According to HSE06 hybrid DFT, Li3Tl (Fm-3m) has a N(E) within ~0.4 eV of E_F of 0.345 states/eV per atom.

According to r2SCAN meta-GGA, the InAu₄Pd(100) surface (C2/m) (8.7 Å film) (remark: doubtful) has a N(E) within ~0.2 eV of E_F of 0.507 states/eV per atom.

Measurements on Ag3PS4 (Pmn21) find a band gap of 2.43 eV (powder, diffuse reflectance). According to PBEsol0, Ag₃PS₄ (Pmn2₁) has a calculated widest gap in the density of states around E_F of 2.785 eV and a calculated energy separation between the highest filled and lowest empty states of 2.785 eV.

According to r2SCAN meta-GGA, Cd3Zn4Te7 (R3m) has an a-axis lattice constant of 4.448 angstrom and a lattice constant c of 76.88 angstrom.

At the DFT (PBEsol) level, a neutral missing gold atom (VAu) (next to 2 O) in AuO (C2/c) (32-atom cell) shows a N(E) within ~0.4 eV of E_F of 0.190 states/eV per atom.

At the DFT (PBEsol) level, cobalt-site platinum (PtCo) (site 5 of 5) in Co₅Rh₃Ru₄ (P3m1) (6.67% Pt) shows a N(E) within ~0.4 eV of E_F of 1.186 states/eV per atom, a spin polarisation near the Fermi level of -0.21 %, a M_tot per cell of 19.84 Bohr magnetons and a maximum site-projected spin moment of 1.731 Bohr magnetons.

According to DFT (PBEsol), VCrMnGe (F-43m) (remark: doubtful) has a N(E) within ~0.2 eV of E_F of 0.808 states/eV per atom, a mean Fermi speed of 2.022 10⁵ m/s, a spin polarisation near the Fermi level of -69.04 %, a Voigt–Reuss–Hill shear modulus of 93.63 GPa, an E_VRH of 246.3 GPa and an elastic tensor component C11 of 303.7 GPa.

According to HISS, the Pd₃Co₅(112̄0) surface (P3m1) (5.2 Å film) (remark: doubtful: it includes the strain energy of another functional's geometry) has a surface energy σ of 1.47 J m⁻².

In experiments on ScB2 (P6/mmm), the work function is 2.8 eV (Richardson value, stabilized emission, A = 4.6 A/cm2/K2, thermionic emission). At the DFT (PBEsol) level, the (10-11) surface of AlB2-type ScB2 (P6/mmm) (4.3 Å film) shows a vacuum work function of 3.66 eV.

At the HSE06 hybrid DFT level, Sn substituting for As in In4P3As (Pmm2) (1 in 4) (remark: doubtful: it includes the strain energy of another functional's geometry) shows a ΔE_sub of 2.16 eV.

According to DD-r2SCANH, a neutral O vacancy (next to 3 Sn and 1 Zn) in Sn2ZnO3 (Pmmn) (24-atom cell) has a calculated widest gap in the density of states around E_F of 1.096 eV and a calculated energy separation between the highest filled and lowest empty states of 1.096 eV.

According to HISS, the Pd₄Si(101) surface (P4/nbm) (9.1 Å film) has a N(E) within ~0.2 eV of E_F of 0.268 states/eV per atom.

According to r2SCAN+D3(BJ)-ATM, tellurium-site bismuth (BiTe) in SnGa₄Sb₂Te (I4̄2m) (1 in 4) has a calculated widest gap in the density of states around E_F of 0.232 eV and a calculated energy separation between the highest filled and lowest empty states of 0.000 eV.

According to PBEsol+D3(BJ), the K₂CN₂(100) surface (C2/m) (10.9 Å film) has a VBM depth below vacuum of 3.29 eV.

According to MGGAC, a 2D form of HfS₂ (R3̄m) (1 layer) has an electron effective mass of 0.47 m₀.

At the SCAN+rVV10 level, a neutral Ga-on-In antisite (site 4 of 4) in In4GaBAs6 (P1) (36-atom cell, from the pure elements) (remark: doubtful: it includes the strain energy of another functional's geometry) shows a defect formation energy of -0.20 eV.

According to r2SCAN meta-GGA, sulfur-site bromine (BrS) in chalcopyrite CuBS₂ (1 in 16) has an a-axis lattice constant of 5.019 angstrom, a lattice constant c of 9.161 angstrom, a mean dopant–neighbour distance over the 2 closest atoms of 2.260 angstrom and a relative change in volume per atom of 2.538 %.

At the HSE06 hybrid DFT level, K2Na2SeTe (P4mm) shows a calculated widest gap in the density of states around E_F of 2.734 eV and a calculated energy separation between the highest filled and lowest empty states of 2.734 eV.

According to PBEsol+DMFT, a neutral missing copper atom (VCu) in CuCo₂Ru (P4/mmm) (32-atom cell) has a largest persistent d-electron local moment in the paramagnet of 1.118 Bohr magnetons and a largest instantaneous d-shell moment m_inst of 1.745 Bohr magnetons.

At the r2SCAN+rVV10 level, Si₂S (P2₁/m) shows a Voigt–Reuss–Hill shear modulus of 30.03 GPa, an E_VRH of 72.33 GPa and a polycrystalline Poisson's ratio ν (Hill average) of 0.204.

When Pt3Ti (Pm-3m) is measured, the work function is 5.02 eV (single crystal, (111) face, ultraviolet photoelectron spectroscopy). At the optB86b-vdW level, the D024 Pt₃Ti(0001) surface (15.7 Å film) shows a vacuum work function of 5.43 eV.

According to BEEF-vdW, the CuAg₂(001) surface (Fmmm) (16.4 Å film) (remark: doubtful: it includes the strain energy of another functional's geometry) has a surface energy σ of 0.79 J m⁻².

At the HSE06 hybrid DFT level, the AlCsSe₂(100) surface (C2/c) (10.6 Å film) shows a calculated minimum vertical band gap of 3.084 eV.

At the HISS level, the (010) facet of pucherite (VBiO₄) (11.9 Å film) shows a calculated electronic band gap of 4.55 eV.

At the r2SCAN meta-GGA level, the (100) surface of CeFe2P2 (I4/mmm) (3.8 Å film) shows a surface energy σ of 1.69 J m⁻².

According to TASK, NbTa₂ (I4/mmm) has a N(E) within ~0.2 eV of E_F of 1.272 states/eV per atom and a mean Fermi speed of 5.292 10⁵ m/s.

According to SOGGA, Mn₃PdPt₂Fe₂ (C2/m) has a net magnetic moment μ of 1.99 μ_B/atom.

According to SOGGA11, Ga substituting for Al (next to 3 As and 1 Sb) in In5Al2As4Sb3 (Cm) (1 in 6) (remark: doubtful: it includes the strain energy of another functional's geometry) has a ΔE_sub of 0.63 eV.

According to r2SCAN meta-GGA, ordered LaTe₀.₇₅S₁.₂₅ (P2) has an average volume per atom of 26.7 A^3/atom.

At the r2SCAN meta-GGA level, tantalum-site tin (SnTa) in RhTaZr₂ (P4/mmm) (1 in 8) shows a ΔE_sub of -1.00 eV.

According to AM05, a neutral missing silicon atom (VSi) (site 4 of 5) in SnSi₁₁ (C222) (24-atom cell) has a calculated energy separation between the highest filled and lowest empty states of 0.000 eV.

At the r2SCAN+rVV10 level, CdGeBr₄ (C2/m) shows a ΔH_f of -0.99 eV/atom.